Computed values

Compound; Space group; System; lab value; Functional; Remark; Volume [Å³ per atom]
rhombohedral CaTi4S8; No. 166; -2% uniaxial strain along [11-20]; -; DFT-PBE; -; 21.1
rutile-type tungsten dioxide; -; -; WO2 (P21/c): volume = 11.09 Å³/atom (diffraction); DFT-PBEsol; -; 11.0
2H-niobium diselenide; No. 194; +0.5% biaxial strain in the (0001) plane; unstrained NbSe2 (P63/mmc): volume = 21.44 Å³/atom (diffraction); GFN1-xTB (tight binding); doubtful: it relaxed to a cell whose proportions differ from the given one's by over 8%; 17.6
RuCo2TiSi8; Pmmm; -; -; DFT-PBEsol; -; 13.6
W3Mo; Pm-3m; -; -; DFT-PBE; -; 16.3
Sr2TiSnO6; P4/m; -; -; DFT-PBEsol; -; 12.6
trigonal YScAlN3; No. 156; -; -; DFT-PBE; -; 11.6
rhombohedral CdMgAsCl; No. 160; at 1 GPa; -; DFT-PBEsol; -; 26.9